First-principles data

With r2SCAN, we obtain for an In_Ti center in a sheet of TiPtSe4 (titanium platinum selenide) (1 in every 6 substituted) a lattice parameter a of 3.632 Å, a lattice parameter b of 6.127 Å, a thickness between the outermost atoms of 3.297 Å, a ⟨d⟩ from the doped site to its 6 NNs of 2.718 Å and a relative change in area per atom of 1.961 %. Calculations on an In_Si center in A15 trimolybdenum silicide (doped with 12.5% indium) with r2SCAN yield a lattice parameter a of 4.911 Å, a ⟨d⟩ from the doped site to its 12 NNs of 2.813 Å and a relative variation of the volume per atom of 1.628 %. Calculations on the Nb-Ir compound NbIr8 [I4/mmm] with r2SCAN yield a lattice parameter a of 8.214 Å, a lattice parameter c of 3.873 Å, a volumetric mass density of 20.73 g/cm3, an average distance from each atom to its closest neighbor of 2.722 Å and a minimum distance between any two atoms of 2.709 Å. Calculations on a Ta_Al center in WAlO4 (tungsten aluminum oxide) [C2/m] (1 in every 6 substituted) with r2SCAN yield a lattice parameter a of 9.215 Å, a lattice parameter b of 5.718 Å, a lattice parameter c of 4.630 Å, a ⟨d⟩ from the doped site to its 6 NNs of 1.966 Å and a relative variation of the volume per atom of 2.654 %. With r2SCAN, we obtain for an In_Sn center in U-Fe-Sn compound U2Fe2Sn [P4/mbm] (doped with 16.7% indium) a lattice parameter a of 7.252 Å, a lattice parameter c of 3.316 Å, a ⟨d⟩ from the doped site to its 14 NNs of 3.097 Å and a relative variation of the volume per atom of -0.025 %. With r2SCAN, we obtain for the Sc-Hf-Cu compound ScHfCu [I4mm] a lattice parameter a of 3.174 Å and a lattice parameter c of 11.29 Å. With r2SCAN, we obtain for the Co-Ag-Cu compound CoAg2Cu [P3m1] a lattice parameter a of 2.736 Å and a lattice parameter c of 26.64 Å. With r2SCAN, we obtain for a Co_Cu center in Cu-Ga compound CuGa5 [I4/mcm] (1 in every 4 substituted) a lattice parameter a of 6.328 Å, a lattice parameter c of 9.789 Å, a ⟨d⟩ from the doped site to its 10 NNs of 2.541 Å and a relative variation of the volume per atom of -2.060 %. With r2SCAN, we obtain for a Co_Ta center in ferroelectric lithium metatantalate [R3c] (1 in every 8 substituted) a lattice parameter a of 5.116 Å, a lattice parameter c of 13.73 Å, a ⟨d⟩ from the doped site to its 6 NNs of 1.934 Å and a relative variation of the volume per atom of -1.307 %. Measurements on YbPb (P4/mmm) find a = 3.596, c = 4.443 Å (diffraction). Calculations on the Yb-Pb compound YbPb [P4/mmm] with r2SCAN yield a lattice parameter a of 3.560 Å and a lattice parameter c of 4.469 Å. With r2SCAN, we obtain for Ti substituting for In in InPO4 [I41/amd] (1 in 8) a lattice parameter a of 6.674 Å, a lattice parameter c of 5.874 Å, a ⟨d⟩ from the doped site to its 8 NNs of 2.193 Å and a relative variation of the volume per atom of -0.945 %. Calculations on a (010)-oriented slab of InPd4Sb3 (indium palladium antimonide) (thickness ≈ 11 Å, indices referred to the ordered cell) with PBEsol yield a lattice parameter a of 4.062 Å, a lattice parameter b of 7.023 Å and an average distance from each atom to its closest neighbor of 2.651 Å. With r2SCAN, we obtain for InAl6Sb7 [R3m] a lattice parameter a of 4.406 Å and a lattice parameter c of 75.54 Å. With r2SCAN, we obtain for a C_P center (site 1 of 2) in Ga6P5As [P31m] (1 in every 15 substituted) a lattice parameter a of 6.633 Å, a lattice parameter c of 6.321 Å, a ⟨d⟩ from the doped site to its 4 NNs of 2.031 Å and a relative variation of the volume per atom of -2.720 %. With PBEsol, we obtain for a Sb_Cu center (site 1 of 2) in Ba2Cu3O4Br2 [Fmmm] (1 in every 9 substituted) a lattice parameter a of 7.811 Å, a lattice parameter b of 7.817 Å, a lattice parameter c of 14.56 Å, a ⟨d⟩ from the doped site to its 4 NNs of 2.088 Å and a relative variation of the volume per atom of 0.332 %. With r2SCAN, we obtain for a Mo_Cr center (site 3 of 3) in Ba5Cr5O14 (barium chromium oxide) [P-3m1] (1 in every 5 substituted) (remark: not the ground state) a lattice parameter a of 5.778 Å, a lattice parameter c of 12.16 Å, a ⟨d⟩ from the doped site to its 4 NNs of 1.833 Å and a relative variation of the volume per atom of 3.154 %.